Simulation summary

PBE0@PBE predicts that ordered InGa<sub>0.5</sub>Al<sub>0.5</sub>S<sub>3</sub> (Cm, monoclinic) has a calculated band gap of 2.60 eV.
LDA gives Ni<sub>2</sub>AsCl (P4mm, tetragonal) a calculated band gap of 0.00 eV.
HSE06@PBE predicts that rock-salt RbBr (Fm-3m, cubic) (P = 0.5 GPa) has a calculated band gap of 5.46 eV. Measurements on RbBr (rock salt, Fm-3m) at ambient pressure find a band gap of 7.2 eV (mostly low-temperature values).
PBE predicts that bronze-phase TiO<sub>2</sub> has a calculated band gap of 2.85 eV. Experimentally, TiO2 (C2/m) has a band gap of 3.0 eV (TiO2 (B), n-type).
PBE0@PBE predicts that ordered InAl<sub>0.5</sub>Ga<sub>0.5</sub>O<sub>3</sub> (R3, rhombohedral) has a calculated band gap of 4.22 eV.
r²SCAN+rVV10+SOC predicts that a sheet of MoTe2 has a calculated band gap of 1.04 eV.
HSE06@PBE gives ZrGeSi<sub>4</sub>N<sub>8</sub> (Pm, monoclinic) (+3% axial strain along [001] at fixed cross-section) a calculated band gap of 3.62 eV.
r²SCAN0 predicts that double perovskite NbYBa<sub>2</sub>O<sub>6</sub> has a calculated band gap of 5.63 eV. In the lab, NbYBa2O6 (Fm-3m) shows a band gap of 3.8 eV (powder, diffuse reflectance).
HSEsol predicts that HfZrS4 (P-3m1) (+1.6% biaxial strain in the (0001) plane) has a calculated band gap of 1.51 eV.
GW (G0W0 from LDA) gives cubic perovskite MgCsF<sub>3</sub> (at the lattice parameters of RbMgF<sub>3</sub>) a calculated band gap of 10.98 eV.
PBEsol+D3(BJ) predicts that Sn<sub>2</sub>CO<sub>6</sub> (C222, orthorhombic) has a calculated band gap of 1.76 eV.
GW (G0W0 from PBE) predicts that GaAlB2N4 (Cm) (-3% biaxial strain in the (100) plane) has a calculated band gap of 5.49 eV.
LDA gives anti-NiAs-type NbN (initially P63/mmc, polymorph 2) a calculated band gap of 0.00 eV. In the lab, NbN (δ, cubic, Fm-3m) shows a band gap of 0 eV (a metal, no gap).
PBEsol gives ordered InAs<sub>0.75</sub>Sb<sub>0.25</sub> (Cm, monoclinic) ([100] axis strained uniaxially by -0.8%) a calculated band gap of 0.00 eV.
PBE0@PBE predicts that Zn2SSe (P-4m2) has a calculated band gap of 3.49 eV.
GW (G0W0 from PBEsol) predicts that KLaHf2O6 (Amm2) has a calculated band gap of 5.38 eV.